Calculated properties

In the lab, unstrained LiNbO3 (R3c) shows a volume of 10.62 Å³/atom (293 K, diffraction). At the DFT (PBEsol) level, ferroelectric LiNbO₃ (-3% (112̄0) biaxial strain) shows an atomic volume of 10 Å³ per atom.
According to r2SCAN meta-GGA, Na₃AgS₂ (Ibam) has a reciprocal of the direction-averaged inverse hole effective mass of 1.281 m₀.
According to DFT (PBEsol), TiRuIrAl (P4mm) (-1% uniaxial strain along [110]) has a unit cell dimension a of 3.028 Å, a unit-cell parameter c of 6.005 Å, a theoretical density of 11.10 g cm⁻³, an average distance from each atom to its closest neighbor of 2.585 Å, a d_min(Al–first shell) of 2.590 Å and a first-shell Al bond distance (max.) of 3.087 Å.
According to DFT (PBE), TiN (F4̄3m) has an electronic DOS in a window of about ±0.2 eV centered on the Fermi energy of 0.429 states/eV per atom and an average electron speed at the Fermi level of 5.079 10⁵ m/s.
At the rigid-ion Morse (force field) level, Ba₂ZrTiO₆ (P4/mmm) (at a pressure of 6 GPa) shows an atomic volume of 13 Å³ per atom.
At the SevenNet-0 (machine-learned potential) level, Sr₂LaNbO₆ (P4/mmm) shows an atomic volume of 16 Å³ per atom.
According to DFT (PBE), ordered InP₀.₂Sb₀.₈ (R3m) (uniaxial [0001] strain of -2.25%, laterally clamped) (remark: doubtful) has an electronic DOS in a window of about ±0.2 eV centered on the Fermi energy of 0.047 states/eV per atom.
According to PET-OMAD-S+D3(BJ) (machine-learned potential), Mo₄Se₄TeS₃ (Cm) has a compression modulus of 72 GPa.
At the WC level, TiVSi₄ (P2₁/m) shows a calculated band gap E_g of 0.0 eV.
As measured, unstrained MgAg (Pm-3m) has a volume of 18.00 Å³/atom (diffraction). According to r2SCAN+D4, MgAg (R3̄m) (-3% (0001) biaxial strain) has an atomic volume of 18 Å³ per atom.
According to WC, WReS2Se2 (P3m1) has an electronic DOS in a window of about ±0.4 eV centered on the Fermi energy of 0.447 states/eV per atom, a near-E_F spin polarization of 6.72 % and a maximum local spin moment of 0.281 Bohr magnetons.
At the DFT (PBEsol) level, Ba₂CaB₂O₆ (C2/m) (-3% (001) biaxial strain) shows a strain energy of 16.83 meV per atom and a mean in-plane stress σ_∥ (positive = tensile) of -6.505 GPa.